DFT results

At the PBEsol level, the (110) Nb2Sn3 surface [Cmce] (film 11.2 angstroms in thickness) shows a WF of 4.45 eV. According to optB88-vdW, a neutral S vacancy (site 2 of 3) in Hf2Zr2S3Se5 [P1] (48-atom cell, from the pure elements) (remark: doubtful: it includes the strain energy of another functional's geometry) has a defect formation energy of 4.01 eV. At the PBEsol level, NaBa3Ta2O9 [P-3m1] shows a density of states within about 0.4 eV of the Fermi energy of 0.645 states/eV per atom. At the r2SCAN level, a substitutional Te impurity at the I site (TeI) in CsH2I [Pmmn] (substituted fraction x = 1/8) shows a substitution energy of 2.53 eV. According to r²SCAN+SOC, HfIrCuAl [F-43m] has a cell volume per atom of 15.3 A^3/atom. At the r2SCAN level, the (001) surface of Y2Te3 [Fddd] (19.3 Å film) shows a CBM depth below vacuum of 3.98 eV. At the PBEsol level, L12 TiCo3 [Pm-3m] shows a cell volume per atom of 11.1 A^3/atom. When it is measured, the volume is 11.38 Å³/atom (diffraction). At the v2-sregTM level, SrRuNiSi2 [I-4m2] shows a density of states within about 0.2 eV of the Fermi energy of 0.364 states/eV per atom. According to PBEsol, ScVO4 [Cmcm] has an onset of the high-absorption region (α ≥ 10/μm) of 3.608 eV, a 589 nm reflectivity of 17.43 %, an optical constant n at 589 nm of 2.434, an optical constant k at λ = 589 nm of 0.000, an optical constant n at 193 nm of 2.072 and an optical constant k at λ = 193 nm of 1.399. At the HSE06 level, MgCdSn2O6 [R3] shows a harmonic mean of the directional hole effective masses of 2.254 mₑ and an E_mix (ref. CdSnO3 and MgSnO3, both R-3) of 10.20 meV/atom. At the vdW-DF-C09 level, the neutral C vacancy (VC) (site 2 of 4) in MoSi3C4 [P1] (cell size N_atoms = 32) (remark: doubtful: the cells may differ in a second way, such as a distortion that only some of them made, so their differences needn't come from the stated change) shows a density of states within about 0.4 eV of the Fermi energy of 0.288 states/eV per atom. At the PBEsol level, the neutral Y vacancy (VY) in Y2Ge3 [Immm] (Y-rich case, periodic cell with 25 atoms) shows a defect formation energy of 4.06 eV. At the HSE06 level, NbNi2 [Cmcm] shows a calculated E_g of 0.00 eV. According to LDA, neutral Te on the Cd site (TeCd) (next to 2 Se and 2 Te) in Cd3Zn2Se4Te [Imm2] (cell size N_atoms = 30) (remark: doubtful: the moment doesn't fit the electron count, so bands are partly filled on this k-mesh) has a total spin magnetic moment of the cell of 0.554 μ_B and a highest spin magnetic moment among all atomic sites of 0.147 μ_B. According to HSE06, the (100) surface of Mg2Ru2Sn [P4/mbm] (9.9 Å film) (remark: doubtful: it includes the strain energy of another functional's geometry) has a surface energy γ of 1.51 J m⁻². According to PET-OMat-S (machine-learned potential), Mg3La2YAg3 [Amm2] has a G_VRH of 13.17 GPa, a Young's modulus E in the Hill approximation of 36.18 GPa, a highest Γ-point phonon frequency of the simulation cell of 228.8 cm-1, an E_mix (ref. MgLaAg and MgYAg, both P-62m) of 5.067 meV/atom, a Hill-averaged Poisson ratio of 0.373 and a speed of sound (longitudinal, polycrystalline) of 3.438 km/s. At the SCAN+rVV10 level, Ba4Te3SeS4 [Cm] (remark: doubtful: it includes the strain energy of another functional's geometry) shows an E_mix (ref. BaSeS and BaTeS, both Cmcm) of 1.586 meV/atom. At the r²SCAN+rVV10 level, the (110) TiAg2Al surface [P4/mmm] (film 4.2 angstroms in thickness) shows a WF of 4.34 eV. At the r2SCAN level, the (001) CrNi2 surface [I4/mmm] (film 16.0 angstroms in thickness) shows a WF of 4.43 eV. According to MACE-MPA-0 (machine-learned potential), the neutral Co vacancy (VCo) (site 2 of 4) in Zr3Co8Ni [Cm] (36-atom host supercell, chemical potentials taken from the elemental phases) has a defect formation energy of 1.91 eV. According to WC, a sheet of InCrS3 has a highest spin magnetic moment among all atomic sites of 2.802 μ_B. According to PBEsol, a neutral Si-on-Ta antisite in ZrTiTa2Si8 [Amm2] (36-atom cell) (remark: doubtful: it relaxed to a cell whose proportions differ from the given one's by over 8%) has a density of states within about 0.4 eV of the Fermi energy of 0.379 states/eV per atom. At the PBEsol level, ScNiSi [Imma] shows a cell volume per atom of 13.8 A^3/atom. When ScNiSi (Pnma) is measured, the volume is 14.81 Å³/atom (diffraction). According to r2SCAN, a substitutional Sc impurity at the Hf site (ScHf) (15-fold site) in Hf5AlSn2 [C2/c] (substituted fraction x = 1/20) has a cell length a of 12.34 Å, a b-axis length of 11.04 Å, a unit-cell parameter c of 5.530 Å, a mean distance between the dopant and its 15 nearest neighbours of 3.284 Å and a ΔV/V (per-atom volumes) of 0.327 %. At the PBEsol level, TaVCo10Cu4 [Cmmm] (remark: doubtful) shows a ΔE_f of 0.03 eV per atom. At the HSE06 level, neutral In on the Bi site (InBi) in In5Bi [R32] (cell size N_atoms = 24) shows a density of states within about 0.4 eV of the Fermi energy of 0.427 states/eV per atom. According to HSE06, FePtCu2 [P4mm] has a net spin moment of 0.85 μB/atom. According to DD-RSH-CAM, a substitutional Se impurity at the O site (SeO) in normal spinel MgAl2O4 (substituted fraction x = 1/32) has a calculated largest eigenvalue gap in the neighborhood of the Fermi level of 7.102 eV and a calculated ε(lowest unoccupied) − ε(highest occupied) of 7.102 eV. According to PBEsol, a substitutional Re impurity at the W site (ReW) in WFe2Ni [I-4m2] (substituted fraction x = 1/8) has a cell length a of 3.608 Å, a unit-cell parameter c of 7.117 Å, a mean distance between the dopant and its 12 nearest neighbours of 2.523 Å and a ΔV/V (per-atom volumes) of -0.314 %. At the r2SCAN level, a substitutional Ag impurity at the Mg site (AgMg) in CaMgScIn [F-43m] (substituted fraction x = 1/8) shows a cell length a of 7.375 Å, a mean distance between the dopant and its 8 nearest neighbours of 3.084 Å and a ΔV/V (per-atom volumes) of -0.883 %. According to HSE06, SrPdTe [P-6m2] has a density of states within about 0.4 eV of the Fermi energy of 0.046 states/eV per atom. According to AM05, the (100) BaInGa2Ge surface [C2] (film 4.8 angstroms in thickness) (remark: doubtful) has a density of states within about 0.2 eV of the Fermi energy of 0.870 states/eV per atom.